Computed values

SnPbSTe (R3m) by rev-vdW-DF2 (remark: doubtful: the gap is so narrow that the bands may be crossed or inverted) => computed band gap 0.12 eV
rhombohedral NbTaLi2O6 (R-3, No. 148), +2% strain along the [1-100] axis, no transverse cell relaxation by PW91 => computed band gap 2.59 eV
orthorhombic GaIn2P3 (Imm2, No. 44), shear strain of +4.5% between the [010] and [001] directions by PBE0@PBE => computed band gap 2.10 eV
monoclinic TiGeSiO6 (P2, No. 3) by DFT-LDA => computed band gap 4.19 eV
orthorhombic AlGa2P3 (C222, No. 21), ε_biax = -1.5% in the (010) plane by r²SCAN => computed band gap 1.82 eV
SnS, two-dimensional (2D) nanosheet by DFT-LDA => computed band gap 1.20 eV
monoclinic Al2Ga3InP6 (Pm, No. 6), +1% uniaxial deformation along [010] by GW (G0W0@PBE) => computed band gap 2.17 eV
SnZnS2, sheet by r²SCAN => computed band gap 1.97 eV
monoclinic AlGa5P4As2 (Cm, No. 8), ε_biax = -4.5% in the (100) plane by HSE06@PBE => computed band gap 1.57 eV
tetragonal Ga4Cu3Ba (P4/mmm, No. 123), ε_biax = +1.5% in the (001) plane by WC => computed band gap 0.00 eV
monoclinic Bi2Sn6AuCu (C2, No. 5) by AM05 => computed band gap 0.00 eV
rhombohedral ZnCdLi2F6 (R3, No. 146), ε_biax = -1% in the (11-20) plane by GGA-PBEsol => computed band gap 3.84 eV
monoclinic AlSc3N4 (C2/m, No. 12) by HSE => computed band gap 1.32 eV
Cd3S2Se (P2/m), -2.4% biaxial strain in the (001) plane by GGA-PBEsol => computed band gap 0.00 eV
beta-SnSe (Cmcm, No. 63), ε_biax = -0.75% in the (010) plane by DFT-LDA => computed band gap 0.00 eV [observed: unstrained SnSe (orthorhombic GeS type, Pnma): band gap 0.9 eV]
Mo2SeTe3, two-dimensional (2D) nanosheet, uniaxial strain of -0.5% parallel to the shortest primitive vector by HSE => computed band gap 1.66 eV